Simulation summary

At the PBEsol on HSE06 bands with spin–orbit coupling level, zinc-blende AlP in F-43m (+2.4% biaxial strain in the (001) plane) shows an isotropically averaged electron mobility μe at room temperature of 572.1 cm² V⁻¹ s⁻¹, an average in-plane electron mobility at room temperature (strain plane) of 721.2 cm² V⁻¹ s⁻¹, a μe at room temperature (⊥ strained plane) of 274.0 cm² V⁻¹ s⁻¹, a p-type carrier mobility at room temperature (orientational average) of 270.7 cm² V⁻¹ s⁻¹, a mean in-plane hole mobility at room temperature (plane of strain) of 223.4 cm² V⁻¹ s⁻¹ and a hole mobility μ⊥ at room temperature (perpendicular to the strain plane) of 365.2 cm² V⁻¹ s⁻¹. In the lab, unstrained AlP (F-43m) shows an electron mobility of 80 cm²/(V s) (295 K, Hall mobility).